Computed values

With r2SCAN0, we obtain for double perovskite TaAlCa₂O₆ a calculated band gap of 7.06 eV. With rVV10, we obtain for cubic sodium chlorate a calculated band gap of 5.33 eV. When Fe2B2O5 (P-1) is measured, the band gap is 3.6 eV (absorption edge from diffuse reflectance). With B3LYP, we obtain for triclinic iron pyroborate (Fe₂B₂O₅) in No. 2 a calculated band gap of 3.59 eV. With evGW0, we obtain for rhombohedral YCsTe₃O₈ in No. 148 (r²SCAN-relaxed geometry) a calculated band gap of 5.56 eV.